Relaxed structures from a DFT study of interstitial Au in HfO2 (P42/nmc)

They can include metastable forms and reference structures, such as a clean host or a free molecule. Learned potentials proposed many of the starting structures, and made any amorphous part.

A periodic cell (AuHf20O40, charge +1), relaxed in HSE06:
61
Lattice="3.5764 7.1528 -5.2019 3.5764 7.1528 5.2019 7.1528 -3.5764 -5.2019" pbc="T T T"
O 9.837 2.731 -8.059
O 8.038 4.517 -7.563
Hf 9.855 4.422 -6.563
Hf 6.305 4.414 -6.462
O 6.176 6.282 -5.63
O 9.885 2.681 -5.47
O 13.406 9.75 -5.479
O 6.245 2.628 -5.416
O 9.882 6.119 -5.382
O 4.47 4.387 -5.056
O 8.09 0.9 -4.984
O 8.032 4.399 -4.99
O 11.504 8.048 -4.924
O 8.418 7.993 -4.724
Hf 4.357 6.087 -3.994
Hf 8.052 2.644 -3.87
Hf 4.514 2.675 -3.869
Hf 8.22 6.061 -3.871
Hf 11.624 6.274 -3.918
Au 6.311 8.014 -3.892
Hf 11.658 9.819 -3.939
Hf 8.228 9.952 -3.918
Hf 7.922 -0.779 -3.839
O 6.264 5.901 -3.058
O 2.668 2.562 -2.955
O 6.292 10.165 -3.048
O 9.842 2.524 -2.902
O 6.278 2.759 -2.853
O 6.228 -0.897 -2.758
O 9.925 9.819 -2.808
O 9.868 6.285 -2.747
O 4.38 4.425 -2.428
O 8.149 4.417 -2.361
O 11.682 8.018 -2.37
O 8.184 11.635 -2.427
O 4.54 0.948 -2.251
O 7.979 0.902 -2.344
O 4.555 8.129 -2.208
O 8.014 8.144 -2.149
Hf 2.651 0.87 -1.566
Hf 6.239 4.449 -1.425
Hf 6.317 11.608 -1.447
Hf 2.683 4.436 -1.259
Hf 9.889 8.064 -1.347
Hf 6.267 0.842 -1.165
Hf 9.84 4.518 -1.161
Hf 6.275 8.058 -1.032
O 2.719 2.59 -0.408
O 6.333 6.169 -0.338
O 6.149 9.916 -0.299
O 6.286 2.746 -0.241
O 9.789 6.367 -0.173
O 4.477 4.475 0.155
O 8.154 4.452 0.261
O 4.582 8.009 0.349
O 0.594 0.907 0.411
O 7.899 8.056 0.406
Hf 4.443 6.22 1.28
Hf 8.065 6.214 1.304
O 6.27 6.376 2.215
O 4.368 7.986 2.88

A periodic cell (AuHf20O40, net moment 1 μB), relaxed in HSE06 with forces of up to 0.17 eV/Å left:
61
Lattice="3.5764 7.1528 -5.2019 3.5764 7.1528 5.2019 7.1528 -3.5764 -5.2019" pbc="T T T"
O 9.834 2.973 -8.244
O 8.024 4.678 -7.555
Hf 9.862 4.388 -6.603
Hf 6.335 4.327 -6.464
O 10.167 2.602 -5.736
O 6.307 6.217 -5.681
O 13.359 9.801 -5.575
O 9.872 6.084 -5.377
O 6.256 2.612 -5.297
O 8.201 4.186 -5.085
O 8.186 0.905 -4.938
O 11.381 8.06 -4.799
O 8.449 7.958 -4.662
Hf 4.339 6.075 -4.1
Hf 11.637 9.904 -4.053
Hf 8.226 5.92 -4.035
Hf 4.435 2.768 -3.902
Hf 8.059 -0.883 -3.835
Hf 11.59 6.291 -3.823
Hf 8.21 9.806 -3.837
Hf 7.949 2.57 -3.74
Au 6.363 7.604 -3.451
O 6.273 5.318 -3.386
O 9.905 2.461 -3.089
O 6.324 10.22 -3.006
O 6.304 -0.785 -2.771
O 2.69 2.552 -2.828
O 6.131 2.616 -2.756
O 10.041 9.842 -2.77
O 9.684 6.378 -2.698
O 4.253 4.484 -2.523
O 8.294 11.667 -2.518
O 8.174 4.28 -2.375
O 8.029 0.996 -2.252
O 11.715 7.956 -2.304
O 4.548 8.459 -2.155
O 4.471 0.767 -2.128
O 8.063 8.605 -1.984
Hf 6.424 11.672 -1.556
Hf 2.559 0.815 -1.507
Hf 6.188 4.421 -1.461
Hf 9.927 8.099 -1.328
Hf 2.692 4.254 -1.191
Hf 6.269 0.834 -1.14
Hf 9.786 4.653 -1.136
Hf 6.233 8.22 -0.924
O 6.087 6.227 -0.597
O 2.691 2.46 -0.239
O 6.344 2.745 -0.235
O 9.794 6.444 -0.113
O 6.111 10.077 -0.147
O 8.041 11.547 -0.01
O 4.494 4.296 0.091
O 8.053 4.6 0.231
O 0.65 0.892 0.327
O 4.577 8.06 0.395
O 7.804 8.095 0.477
Hf 4.482 6.115 1.063
Hf 8.119 6.325 1.454
O 6.194 6.52 2.088
O 4.284 8.2 2.914

A periodic cell (AuHf20O40, charge -1), relaxed in HSE06 with forces of up to 0.11 eV/Å left:
61
Lattice="3.5764 7.1528 -5.2019 3.5764 7.1528 5.2019 7.1528 -3.5764 -5.2019" pbc="T T T"
O 9.652 2.652 -8.023
O 8.091 4.681 -7.512
Hf 9.834 4.391 -6.513
Hf 6.345 4.453 -6.499
Hf 9.917 7.905 -6.329
O 6.642 6.27 -5.72
O 10.048 2.642 -5.504
O 6.087 2.723 -5.452
O 13.254 9.817 -5.524
O 9.896 6.035 -5.311
O 4.489 4.666 -5.133
O 8.018 1.098 -5.013
O 8.101 4.277 -4.996
O 11.586 7.924 -4.903
O 7.457 -2.638 -4.68
O 8.708 8.001 -4.633
Hf 4.407 2.839 -4.088
Hf 11.638 9.817 -4.125
Hf 8.049 -0.692 -4.012
Hf 8.044 6.072 -4.011
Au 6.285 8.069 -3.901
Hf 4.294 6.265 -3.811
Hf 8.261 9.838 -3.795
Hf 4.623 -0.845 -3.719
Hf 8.016 2.686 -3.688
Hf 11.462 6.202 -3.737
O 6.214 5.623 -3.157
O 2.681 2.468 -3.038
O 9.934 2.604 -2.956
O 6.122 2.715 -2.905
O 10.052 9.89 -2.796
O 6.463 -0.921 -2.686
O 9.632 6.283 -2.675
O 4.239 4.409 -2.509
O 8.275 11.679 -2.501
O 11.588 7.866 -2.355
O 8.018 1.047 -2.315
O 8.062 4.298 -2.291
O 4.588 0.757 -2.153
O 4.5 7.649 -2.1
O 8.051 8.478 -2.065
Hf 2.66 0.885 -1.569
Hf 6.097 4.38 -1.487
Hf 6.4 11.708 -1.494
Hf 2.598 4.482 -1.307
Hf 9.864 8.137 -1.305
Hf 9.742 4.628 -1.118
Hf 6.27 8.041 -1.044
O 2.254 2.663 -0.535
O 6.152 6.118 -0.43
O 6.381 9.962 -0.437
O 6.425 2.711 -0.293
O 9.783 6.491 -0.104
O 4.44 4.263 0.068
O 8.127 4.582 0.342
O 7.841 8.041 0.437
O 4.675 8.052 0.41
Hf 4.512 6.105 1.118
O 2.73 3.306 2.037
O 6.246 6.46 2.165
O 4.32 8.144 2.997

A periodic cell (AuHf20O40, charge -2, net moment 1 μB), relaxed in HSE06 with forces of up to 0.21 eV/Å left:
61
Lattice="3.5764 7.1528 -5.2019 3.5764 7.1528 5.2019 7.1528 -3.5764 -5.2019" pbc="T T T"
O 10.232 4.371 -8.825
O 9.443 2.284 -7.881
O 7.907 4.424 -7.774
Hf 9.871 4.38 -6.773
Hf 6.344 4.379 -6.443
Hf 9.884 7.847 -6.253
O 6.782 6.269 -5.827
O 6.145 2.559 -5.567
O 9.97 2.698 -5.386
O 13.375 9.755 -5.417
O 9.857 5.974 -5.297
O 8.011 4.269 -5.076
O 4.636 4.604 -5.07
O 8.191 0.892 -4.818
O 8.391 7.942 -4.814
O 11.511 7.932 -4.773
Au 5.589 7.983 -4.469
Hf 11.546 9.883 -4.054
Hf 4.545 2.679 -4.005
Hf 7.989 6.057 -4.04
Hf 8.079 9.791 -3.997
Hf 8.192 2.659 -3.822
Hf 4.094 6.034 -3.685
Hf 11.435 6.19 -3.718
Hf 7.8 -0.754 -3.609
O 6.342 3.027 -3.112
O 6.196 5.909 -3.051
O 6.322 10.35 -3.135
O 9.887 9.572 -2.914
O 10.002 2.677 -2.813
O 9.606 6.261 -2.75
O 5.984 -0.674 -2.621
O 8.305 11.705 -2.476
O 4.298 4.357 -2.406
O 8.164 4.376 -2.43
O 7.818 8.155 -2.374
O 4.73 1.339 -2.325
O 8.018 1.05 -2.228
O 11.537 7.53 -2.046
O 4.549 8.977 -1.855
Hf 2.882 0.962 -1.721
Hf 6.195 4.403 -1.492
Hf 6.478 11.624 -1.477
Hf 9.636 7.964 -1.392
Hf 2.565 4.432 -1.158
Hf 9.778 4.44 -1.243
Hf 6.194 8.081 -1.133
O 3.141 2.617 -0.493
O 6.346 2.652 -0.351
O 6.31 6.186 -0.414
O 6.635 9.934 -0.436
O 9.898 6.232 -0.136
O 7.983 4.439 0.029
O 4.639 4.446 0.156
O 8.052 7.941 0.241
O 4.756 8.035 0.461
Hf 8.099 6.094 1.17
Hf 4.564 6.169 1.177
O 6.37 6.553 2.098
O 6.245 9.663 2.069
O 4.417 8.189 3.078

A periodic cell (AuHf20O40, charge -3, net moment 2 μB), relaxed in HSE06 with forces of up to 0.17 eV/Å left:
61
Lattice="3.5764 7.1528 -5.2019 3.5764 7.1528 5.2019 7.1528 -3.5764 -5.2019" pbc="T T T"
O 10.265 4.383 -8.768
O 9.449 2.29 -7.876
O 7.915 4.425 -7.759
O 11.596 5.554 -6.957
Hf 9.852 4.405 -6.728
Hf 6.35 4.387 -6.436
Hf 9.879 7.85 -6.27
O 6.818 6.272 -5.84
O 6.158 2.574 -5.571
O 9.964 2.687 -5.385
O 13.346 9.754 -5.399
O 9.808 5.989 -5.278
O 8.02 4.266 -5.057
O 4.61 4.6 -5.057
O 8.168 0.886 -4.825
O 11.519 7.925 -4.784
O 8.406 7.951 -4.801
Au 5.589 7.984 -4.47
Hf 4.54 2.664 -4.014
Hf 7.998 6.072 -4.029
Hf 8.066 9.775 -3.977
Hf 11.55 9.877 -4.05
Hf 8.188 2.646 -3.803
Hf 11.428 6.173 -3.752
Hf 4.13 6.071 -3.659
Hf 7.808 -0.777 -3.597
O 6.337 3.014 -3.112
O 6.216 5.815 -3.083
O 6.319 10.388 -3.115
O 9.894 9.574 -2.913
O 10.009 2.65 -2.81
O 9.616 6.26 -2.747
O 5.954 -0.644 -2.647
O 8.313 11.717 -2.451
O 8.186 4.343 -2.403
O 4.298 4.358 -2.383
O 7.872 8.149 -2.351
O 4.707 1.366 -2.288
O 8.012 1.081 -2.226
O 11.553 7.512 -2.057
Hf 2.842 0.954 -1.738
Hf 6.21 4.397 -1.483
Hf 9.659 7.955 -1.363
Hf 6.483 11.618 -1.447
Hf 6.107 8.084 -1.303
Hf 2.566 4.427 -1.161
Hf 9.823 4.419 -1.231
O 3.124 2.611 -0.479
O 6.311 6.216 -0.473
O 6.658 9.886 -0.479
O 6.356 2.644 -0.352
O 9.915 6.194 -0.147
O 7.979 4.44 0.046
O 4.657 4.443 0.18
O 8.135 7.937 0.267
O 4.736 8.026 0.4
Hf 8.095 6.11 1.152
Hf 4.557 6.182 1.171
O 6.237 9.665 2.042
O 6.366 6.55 2.076
O 4.398 8.165 2.963

A periodic cell (AuHf20O40, charge -3), relaxed in HSE06 with forces of up to 0.14 eV/Å left:
61
Lattice="3.5764 7.1528 -5.2019 3.5764 7.1528 5.2019 7.1528 -3.5764 -5.2019" pbc="T T T"
O 10.229 4.411 -8.798
O 9.44 2.32 -7.848
O 7.876 4.409 -7.787
O 11.624 5.637 -6.959
Hf 9.956 4.387 -6.748
Hf 6.351 4.415 -6.423
Hf 9.911 7.836 -6.263
O 6.743 6.305 -5.814
O 6.143 2.585 -5.626
O 13.392 9.746 -5.388
O 9.906 2.683 -5.314
O 9.824 5.993 -5.261
O 7.987 4.297 -5.051
O 4.614 4.594 -5.062
O 8.366 7.961 -4.853
O 8.124 0.907 -4.826
O 11.562 7.914 -4.788
Au 5.602 7.988 -4.417
Hf 4.551 2.657 -4.046
Hf 8.003 6.086 -4.025
Hf 8.074 9.791 -3.996
Hf 11.544 9.873 -4.047
Hf 8.222 2.674 -3.806
Hf 11.441 6.18 -3.718
Hf 7.775 -0.736 -3.612
Hf 4.104 6.05 -3.604
O 6.346 3.041 -3.151
O 6.314 10.384 -3.155
O 6.22 5.832 -3.078
O 9.873 9.496 -2.962
O 10.048 2.682 -2.781
O 9.62 6.255 -2.744
O 5.94 -0.633 -2.646
O 8.318 11.673 -2.48
O 4.273 4.332 -2.394
O 8.188 4.359 -2.416
O 7.799 8.091 -2.38
O 4.746 1.4 -2.289
O 8.029 1.119 -2.231
O 11.555 7.533 -2.059
Hf 2.919 0.98 -1.714
Hf 6.191 4.391 -1.505
Hf 9.622 7.952 -1.376
Hf 6.481 11.585 -1.44
Hf 6.042 8.001 -1.283
Hf 9.803 4.395 -1.235
Hf 2.548 4.463 -1.142
O 3.083 2.636 -0.485
O 6.663 9.846 -0.511
O 6.36 2.639 -0.361
O 6.368 6.183 -0.413
O 9.921 6.187 -0.163
O 7.995 4.403 0.02
O 4.657 4.442 0.154
O 8.184 7.92 0.28
O 4.704 8.014 0.419
Hf 8.096 6.068 1.138
Hf 4.576 6.16 1.172
O 6.251 9.624 2.012
O 6.375 6.569 2.089
O 4.448 8.202 3.099

A periodic cell (AuHf20O40, charge -1), relaxed in HSE06 with forces of up to 0.25 eV/Å left:
61
Lattice="3.5764 7.1528 -5.2019 3.5764 7.1528 5.2019 7.1528 -3.5764 -5.2019" pbc="T T T"
O 9.862 4.349 -9.198
O 9.487 2.364 -7.856
O 7.912 4.5 -7.697
Hf 9.713 4.406 -6.665
Hf 6.315 4.354 -6.415
Hf 9.924 7.912 -6.19
O 6.839 6.257 -5.871
O 6.171 2.55 -5.466
O 10.071 2.767 -5.5
O 13.293 9.726 -5.485
O 9.896 5.995 -5.275
O 6.415 -0.72 -5.228
O 4.61 4.643 -5.104
O 8.058 4.266 -5.048
O 8.421 7.959 -4.804
O 8.424 0.897 -4.716
O 11.426 8.021 -4.666
Au 5.538 7.967 -4.61
Hf 11.606 10.063 -4.07
Hf 4.531 2.663 -3.976
Hf 8.017 6.107 -4.007
Hf 8.124 9.809 -3.981
Hf 8.173 2.68 -3.757
Hf 4.081 6.06 -3.738
Hf 11.448 6.251 -3.666
Hf 7.894 -0.709 -3.603
O 6.204 5.855 -3.19
O 2.687 2.55 -3.048
O 6.319 2.928 -2.999
O 10.016 2.531 -2.921
O 6.302 10.05 -2.942
O 9.941 9.64 -2.847
O 9.621 6.261 -2.673
O 6.211 -0.775 -2.484
O 4.723 1.085 -2.47
O 4.317 4.395 -2.455
O 8.322 11.623 -2.504
O 7.848 8.077 -2.414
O 8.216 4.318 -2.344
O 8.068 0.944 -2.17
O 4.46 8.125 -2.205
O 11.566 7.553 -1.963
Hf 2.827 0.902 -1.792
Hf 6.235 4.466 -1.493
Hf 6.533 11.665 -1.506
Hf 9.64 8.014 -1.424
Hf 2.646 4.41 -1.162
Hf 6.217 8.19 -1.156
Hf 9.821 4.569 -1.028
O 5.903 6.287 -0.655
O 3.187 2.537 -0.481
O 6.353 2.721 -0.304
O 6.55 10.01 -0.348
O 7.785 4.718 0.038
O 4.534 4.428 0.17
O 7.966 7.928 0.17
O 4.792 8.18 0.446
Hf 4.567 6.248 1.076
Hf 8.262 6.23 1.345
O 6.367 6.528 1.996
O 4.358 8.13 3.03

A periodic cell (AuHf20O40, charge -3), relaxed in HSE06 with forces of up to 0.15 eV/Å left:
61
Lattice="3.5764 7.1528 -5.2019 3.5764 7.1528 5.2019 7.1528 -3.5764 -5.2019" pbc="T T T"
O 9.655 2.522 -8.014
O 9.983 6.094 -7.906
O 7.92 4.487 -7.758
O 8.131 0.477 -7.039
Hf 9.68 4.326 -6.686
Hf 6.239 4.618 -6.5
Hf 9.947 7.683 -6.296
O 12.962 9.601 -5.675
O 9.978 2.773 -5.386
O 9.843 5.855 -5.358
O 6.406 6.294 -5.38
O 7.881 4.205 -5.156
O 4.425 4.827 -5.182
O 7.1 1.262 -4.796
O 8.45 7.878 -4.812
O 11.344 7.853 -4.646
O 7.156 -2.791 -4.526
Hf 7.701 -0.584 -4.169
Hf 4.496 2.998 -4.076
Hf 11.657 9.823 -4.126
Hf 8.269 2.586 -3.83
Hf 8.123 6.113 -3.849
Hf 4.59 6.38 -3.747
Hf 11.7 6.221 -3.545
Au 6.123 8.819 -3.369
O 6.262 2.949 -3.095
O 9.965 9.457 -3.011
O 2.866 2.554 -2.918
O 6.374 5.866 -2.92
O 10.154 2.777 -2.763
O 9.837 6.158 -2.742
O 8.186 11.481 -2.694
O 8.209 4.29 -2.482
O 4.438 4.559 -2.532
O 8.032 0.955 -2.315
O 4.667 0.519 -2.211
O 7.906 7.64 -2.155
O 4.506 7.529 -1.921
Hf 6.415 11.549 -1.62
Hf 6.351 4.381 -1.505
Hf 9.707 8.11 -1.368
Hf 2.924 0.916 -1.221
Hf 9.824 4.397 -1.174
Hf 2.845 4.475 -1.224
Hf 6.279 8.15 -0.858
O 3.605 2.68 -0.691
O 9.135 9.98 -0.704
O 6.365 2.561 -0.447
O 6.426 6.249 -0.157
O 9.584 6.326 -0.211
O 6.264 10.091 -0.215
O 4.819 4.544 -0.01
O 7.964 4.455 0.108
O 7.893 8.17 0.493
O 4.816 8.062 0.68
O 2.253 4.264 0.82
Hf 4.751 2.748 1.007
Hf 4.588 6.133 1.175
Hf 7.995 6.283 1.308
O 6.17 6.341 2.462
O 4.581 8.377 3.458

A periodic cell (AuHf20O40, charge +4, net moment 1 μB), relaxed in DD-RSH-CAM with forces of up to 0.17 eV/Å left:
61
Lattice="3.5764 7.1528 -5.2019 3.5764 7.1528 5.2019 7.1528 -3.5764 -5.2019" pbc="T T T"
O 9.741 2.635 -7.871
O 8.009 4.502 -7.564
Hf 9.803 4.485 -6.472
Hf 6.298 4.373 -6.409
O 6.352 6.38 -5.904
O 9.793 2.686 -5.36
O 6.294 2.598 -5.32
O 9.821 6.248 -5.33
O 13.439 9.806 -5.31
O 11.599 8.091 -4.96
O 8.132 0.828 -4.923
O 4.565 4.462 -4.946
O 7.983 4.452 -4.929
O 8.194 8.053 -4.731
Au 6.242 8.06 -4.547
Hf 11.622 6.305 -3.982
Hf 4.612 2.635 -3.906
Hf 8.029 2.635 -3.907
Hf 4.234 6.092 -3.779
Hf 8.268 6.135 -3.79
Hf 11.605 9.815 -3.819
Hf 7.828 -0.824 -3.73
Hf 8.241 9.955 -3.72
O 6.241 6.529 -3.273
O 2.712 2.627 -3.087
O 6.259 9.756 -3.074
O 6.142 -0.905 -2.705
O 9.722 2.627 -2.735
O 6.338 2.71 -2.714
O 9.923 6.238 -2.714
O 9.914 9.834 -2.643
O 4.605 0.976 -2.416
O 8.024 0.772 -2.316
O 4.476 4.516 -2.341
O 8.006 4.607 -2.334
O 8.085 8.048 -2.264
O 11.642 7.972 -2.337
O 4.413 8.078 -2.266
O 8.068 11.6 -2.332
Hf 2.672 0.835 -1.999
Hf 9.767 4.453 -1.265
Hf 9.845 7.98 -1.267
Hf 6.251 8.056 -1.261
Hf 6.265 11.687 -1.257
Hf 6.281 0.883 -1.236
Hf 6.233 4.332 -1.218
Hf 2.646 4.476 -1.227
O 2.633 2.411 -0.591
O 6.298 6.19 -0.537
O 6.196 9.884 -0.395
O 6.218 2.655 -0.062
O 9.819 6.227 -0.128
O 8.046 4.38 0.225
O 4.371 4.416 0.253
O 4.486 8.03 0.264
O 7.99 8.032 0.266
O 0.717 0.858 0.465
Hf 8.063 6.177 1.206
Hf 4.286 6.259 1.271
O 6.213 6.344 1.976
O 4.312 7.928 2.79

A periodic cell (AuHf20O40, charge +3), relaxed in DD-RSH-CAM with forces of up to 0.17 eV/Å left:
61
Lattice="3.5764 7.1528 -5.2019 3.5764 7.1528 5.2019 7.1528 -3.5764 -5.2019" pbc="T T T"
O 9.875 2.751 -8.057
O 8.076 4.543 -7.552
Hf 9.877 4.443 -6.551
Hf 6.272 4.465 -6.491
O 6.014 6.272 -5.602
O 9.906 2.692 -5.47
O 13.398 9.744 -5.489
O 6.222 2.693 -5.362
O 9.778 6.242 -5.427
O 8.038 1.015 -5.108
O 4.404 4.354 -5.051
O 8.059 4.412 -5.048
O 11.53 8.079 -5.032
O 7.762 8.02 -4.586
Hf 7.905 -0.725 -4.125
Hf 4.345 6.09 -4.091
Hf 8.093 2.683 -3.918
Hf 8.246 6.045 -3.936
Hf 11.671 6.324 -3.882
Hf 11.708 9.783 -3.923
Hf 4.603 2.716 -3.795
Hf 8.264 9.957 -3.838
Au 6.191 8.022 -3.37
O 6.235 9.985 -3.175
O 6.281 6.081 -3.134
O 2.737 2.639 -2.924
O 6.32 -0.934 -2.819
O 9.844 2.649 -2.85
O 6.365 2.681 -2.763
O 9.842 6.408 -2.815
O 9.98 9.875 -2.795
O 8.08 0.869 -2.504
O 11.722 8.061 -2.466
O 4.511 4.448 -2.415
O 8.086 4.515 -2.404
O 8.086 11.578 -2.424
O 4.552 0.921 -2.089
O 4.706 7.988 -2.117
O 8.059 8.422 -1.938
Hf 6.411 0.841 -1.351
Hf 2.661 0.888 -1.448
Hf 9.954 8.137 -1.361
Hf 6.28 11.616 -1.395
Hf 2.731 4.444 -1.318
Hf 6.279 4.368 -1.291
Hf 9.849 4.498 -1.235
Hf 6.379 8.056 -0.741
O 2.38 2.641 -0.441
O 6.07 9.942 -0.276
O 6.142 2.619 -0.194
O 6.285 6.116 -0.248
O 9.742 6.384 -0.245
O 4.413 4.427 0.188
O 8.076 4.393 0.213
O 0.519 0.896 0.379
O 4.516 8.046 0.376
O 7.873 8.033 0.621
Hf 4.435 6.224 1.286
Hf 8.071 6.118 1.367
O 6.251 6.294 2.293
O 4.401 8.094 2.878

A periodic cell (AuHf20O40, charge +2, net moment 1 μB), relaxed in DD-RSH-CAM with forces of up to 0.12 eV/Å left:
61
Lattice="3.5764 7.1528 -5.2019 3.5764 7.1528 5.2019 7.1528 -3.5764 -5.2019" pbc="T T T"
O 9.84 2.728 -8.055
O 8.067 4.559 -7.548
Hf 9.885 4.433 -6.561
Hf 6.294 4.453 -6.469
O 6.085 6.287 -5.583
O 9.898 2.687 -5.472
O 13.382 9.737 -5.484
O 6.213 2.68 -5.383
O 9.809 6.194 -5.42
O 8.036 0.993 -5.046
O 4.411 4.369 -5.048
O 8.052 4.397 -5.027
O 11.471 8.066 -4.951
O 8.013 8.012 -4.692
Hf 7.925 -0.73 -4.025
Hf 4.342 6.083 -4.031
Hf 8.087 2.68 -3.872
Hf 8.219 6.047 -3.933
Hf 11.641 6.307 -3.872
Hf 11.685 9.803 -3.941
Hf 4.569 2.695 -3.817
Hf 8.258 9.945 -3.845
Au 6.231 8.015 -3.536
O 6.288 5.947 -3.088
O 6.259 10.119 -3.119
O 2.711 2.609 -2.925
O 9.865 2.582 -2.876
O 6.297 -0.911 -2.802
O 6.325 2.735 -2.799
O 9.82 6.384 -2.799
O 9.977 9.869 -2.796
O 8.019 0.91 -2.412
O 4.444 4.436 -2.408
O 8.14 4.455 -2.385
O 11.697 8.036 -2.409
O 8.15 11.611 -2.415
O 4.553 0.95 -2.189
O 4.65 7.99 -2.172
O 8.04 8.399 -2.015
Hf 2.671 0.886 -1.487
Hf 6.279 4.425 -1.367
Hf 6.312 11.605 -1.435
Hf 6.349 0.857 -1.26
Hf 2.703 4.435 -1.285
Hf 9.924 8.118 -1.346
Hf 9.853 4.502 -1.184
Hf 6.322 8.072 -0.854
O 2.425 2.609 -0.401
O 6.262 6.145 -0.274
O 6.061 9.943 -0.282
O 6.194 2.689 -0.215
O 9.762 6.383 -0.218
O 4.408 4.429 0.186
O 8.091 4.436 0.234
O 0.516 0.892 0.433
O 4.524 8.035 0.375
O 7.866 8.045 0.521
Hf 4.458 6.204 1.27
Hf 8.081 6.168 1.355
O 6.264 6.352 2.274
O 4.39 8.086 2.904

A periodic cell (AuHf20O40, charge +1), relaxed in DD-RSH-CAM:
61
Lattice="3.5764 7.1528 -5.2019 3.5764 7.1528 5.2019 7.1528 -3.5764 -5.2019" pbc="T T T"
O 9.836 2.73 -8.064
O 8.037 4.518 -7.558
Hf 9.856 4.422 -6.564
Hf 6.303 4.416 -6.461
O 6.176 6.284 -5.634
O 9.888 2.682 -5.475
O 13.408 9.747 -5.481
O 6.245 2.628 -5.422
O 9.881 6.119 -5.383
O 4.47 4.388 -5.052
O 8.088 0.901 -4.978
O 8.032 4.399 -4.985
O 11.5 8.048 -4.92
O 8.416 7.993 -4.721
Hf 4.356 6.086 -3.995
Hf 8.051 2.644 -3.871
Hf 4.516 2.677 -3.869
Hf 8.221 6.061 -3.87
Hf 11.624 6.275 -3.918
Au 6.308 8.016 -3.892
Hf 11.658 9.818 -3.938
Hf 8.228 9.953 -3.918
Hf 7.921 -0.778 -3.838
O 6.265 5.901 -3.063
O 6.291 10.164 -3.05
O 2.669 2.559 -2.96
O 9.841 2.519 -2.907
O 6.279 2.764 -2.858
O 6.228 -0.897 -2.762
O 9.869 6.284 -2.752
O 9.925 9.82 -2.813
O 4.379 4.424 -2.426
O 8.152 4.42 -2.359
O 11.682 8.018 -2.364
O 8.184 11.633 -2.426
O 7.977 0.901 -2.341
O 4.542 0.948 -2.249
O 4.557 8.129 -2.202
O 8.012 8.143 -2.145
Hf 2.653 0.87 -1.572
Hf 6.316 11.607 -1.452
Hf 6.239 4.451 -1.431
Hf 2.683 4.435 -1.258
Hf 9.886 8.063 -1.348
Hf 6.266 0.843 -1.16
Hf 9.841 4.517 -1.156
Hf 6.275 8.058 -1.026
O 2.717 2.588 -0.413
O 6.333 6.167 -0.341
O 6.149 9.917 -0.301
O 6.284 2.748 -0.244
O 9.789 6.367 -0.175
O 4.477 4.475 0.159
O 8.159 4.451 0.266
O 0.594 0.907 0.415
O 4.585 8.009 0.354
O 7.896 8.056 0.41
Hf 4.442 6.219 1.28
Hf 8.067 6.213 1.304
O 6.27 6.379 2.211
O 4.369 7.986 2.884

A periodic cell (AuHf20O40, net moment 1 μB), relaxed in DD-RSH-CAM with forces of up to 0.10 eV/Å left:
61
Lattice="3.5764 7.1528 -5.2019 3.5764 7.1528 5.2019 7.1528 -3.5764 -5.2019" pbc="T T T"
O 9.828 2.969 -8.236
O 8.023 4.679 -7.551
Hf 9.859 4.396 -6.598
Hf 6.332 4.334 -6.462
O 10.165 2.607 -5.731
O 6.302 6.222 -5.684
O 13.363 9.8 -5.574
O 9.867 6.092 -5.38
O 6.26 2.611 -5.305
O 8.197 4.189 -5.078
O 8.185 0.905 -4.934
O 11.382 8.058 -4.798
O 8.45 7.968 -4.667
Hf 4.332 6.071 -4.092
Hf 11.638 9.904 -4.052
Hf 8.229 5.92 -4.035
Hf 4.432 2.763 -3.909
Hf 8.052 -0.875 -3.835
Hf 11.591 6.287 -3.824
Hf 8.215 9.818 -3.833
Hf 7.957 2.572 -3.745
Au 6.361 7.62 -3.463
O 6.273 5.324 -3.375
O 9.905 2.455 -3.084
O 6.323 10.221 -3.004
O 6.302 -0.787 -2.776
O 2.688 2.55 -2.836
O 6.135 2.617 -2.769
O 10.04 9.844 -2.772
O 9.692 6.372 -2.704
O 4.262 4.472 -2.519
O 8.286 11.664 -2.509
O 8.168 4.281 -2.372
O 8.029 0.997 -2.253
O 11.714 7.946 -2.298
O 4.479 0.766 -2.131
O 4.541 8.461 -2.149
O 8.065 8.604 -1.986
Hf 2.567 0.819 -1.514
Hf 6.187 4.414 -1.468
Hf 6.418 11.672 -1.548
Hf 9.923 8.097 -1.329
Hf 2.696 4.258 -1.194
Hf 6.274 0.835 -1.14
Hf 9.787 4.647 -1.138
Hf 6.232 8.215 -0.926
O 6.085 6.219 -0.596
O 2.689 2.462 -0.246
O 6.346 2.743 -0.239
O 6.11 10.069 -0.158
O 9.793 6.439 -0.122
O 8.038 11.548 -0.002
O 4.495 4.302 0.097
O 8.061 4.597 0.235
O 0.647 0.893 0.335
O 4.583 8.058 0.394
O 7.803 8.09 0.473
Hf 4.481 6.12 1.07
Hf 8.116 6.323 1.451
O 6.196 6.513 2.089
O 4.289 8.2 2.922
